With GGA-PBEsol, we obtain for ordered W0.75Mo0.25Si2 in No. 12 (at a pressure of 2 GPa) an a-axis lattice constant of 12.36 Å, a lattice parameter b of 3.193 Å, a c of 8.435 Å, a density ρ of 9.090 g/cc, an average nearest-neighbor distance of 2.589 Å and a shortest W nearest-neighbour distance of 2.602 Å.

With GGA-PBE, we obtain for ordered Hf0.5Zr0.5 in No. 187 (at a pressure of 3 GPa) an a-axis lattice constant of 3.185 Å, a c of 5.083 Å, a density ρ of 10.03 g/cc, an average nearest-neighbor distance of 3.137 Å, a shortest Zr nearest-neighbour distance of 3.137 Å and a maximum distance from Zr to its first-shell neighbors of 3.185 Å.

Calculations on B2Co3Hf in No. 191 with GGA-PBE yield an a-axis lattice constant of 4.808 Å, a c of 3.061 Å, a density ρ of 10.21 g/cc and an average nearest-neighbor distance of 2.184 Å. Experiment gives it a = 4.84, c = 3.036 Å (diffraction).

With GGA-PBE, we obtain for a sheet of WMoO6 an a-axis lattice constant of 3.724 Å, a lattice parameter b of 3.853 Å, an average nearest-neighbor distance of 1.786 Å and a vertical distance between the top and bottom atoms of 6.438 Å.